First-principles data

1. OsPb (P213): r2SCAN meta-GGA ΔH_f 1.09 eV per atom
2. In5Sb4Bi (R3m): PET-OMAD-S+D3(BJ) (machine-learned potential) (remark: without LO-TO splitting) maximum zone-center phonon frequency (no LO-TO splitting) 183 cm⁻¹
3. ordered Hf0.5Zr0.5O2 (I4_1/a), under biaxial strain of +3% in the (001) plane: TPSS (remark: doubtful) direction-averaged hole mass m_h (harmonic mean) 1.355 m0
4. Ta3BiN4O4 (Cm): r2SCAN meta-GGA density 8.492 g/cm³, average nearest-neighbor distance ⟨d_NN⟩ 1.966 Å, a-axis lattice constant 13.23 Å, b-axis length 3.918 Å, unit-cell edge length c 6.878 Å, cell angle beta (conventional cell) 107.0 °
5. CuZr (Cm), under biaxial strain of +1.5% in the (010) plane: MACE-MPA-0 (machine-learned potential) strain-induced change in total energy 2.516 meV per atom, mean in-plane stress σ_∥ (positive = tensile) 1.460 GPa
6. Bi2Sb4SeTe8 (Cm): r2SCAN+D3(BJ) min. Sb–1NN distance 2.747 Å, longest Sb bond length in the first coordination shell 3.216 Å
7. ordered Zr0.25Ti0.75O2 (Cm), under biaxial strain of -1.5% in the (010) plane: DFT (PBEsol) a-axis lattice constant 10.41 Å, b-axis length 3.886 Å, unit-cell edge length c 7.534 Å, density 4.232 g/cm³, average nearest-neighbor distance ⟨d_NN⟩ 1.917 Å, min. Ti–1NN distance 1.866 Å
8. GeSe, sheet, +1% biaxial strain in its plane: GLLB-SC calculated bandgap energy 2.02 eV
9. GaInPSb (R3m): DFT (PBEsol) (remark: without LO-TO splitting) maximum zone-center phonon frequency (no LO-TO splitting) 330 cm⁻¹
10. BaTi2HfO6 (R32), P = 6 GPa: DFT (PBEsol) relative volume variation -3.559 %
11. WMoS2Se2 (P-6m2), +1% biaxial (0001) strain at constant perpendicular cell length: PBE+D3(BJ) lowest Γ-point phonon frequency excluding acoustic modes (imaginary reported as negative) 30.69 cm⁻¹
12. Mg3La (Fm-3m): vdW-DF-cx (remark: without LO-TO splitting) maximum zone-center phonon frequency (no LO-TO splitting) 253 cm⁻¹
13. BaLaCo2O6 (P4/mmm), -1% biaxial strain in the (001) plane: DFT (PBEsol) a-axis lattice constant 3.811 Å, unit-cell edge length c 7.661 Å, density 7.313 g/cm³, average nearest-neighbor distance ⟨d_NN⟩ 2.059 Å, min. Ba–1NN distance 2.695 Å, longest Ba bond length in the first coordination shell 2.803 Å [experiment: unstrained BaLaCo2O6 (P4/mmm): a = 3.9, c = 7.716 Å (X-ray powder diffraction)]
14. NiCrO4 (Cmcm), +1% uniaxial strain along [100]: r2SCAN meta-GGA longest Ni bond length in the first coordination shell 2.038 Å, average lateral strain -0.405 %
15. RuFe3Si4 (R3), under biaxial strain of -1% in the (0001) plane: PET-OMat-S (machine-learned potential) (remark: without LO-TO splitting) maximum zone-center phonon frequency (no LO-TO splitting) 459 cm⁻¹
16. Mn2Co3Ni3 (P-4m2): DFT (PBEsol) net magnetization 1.18 μ_B/atom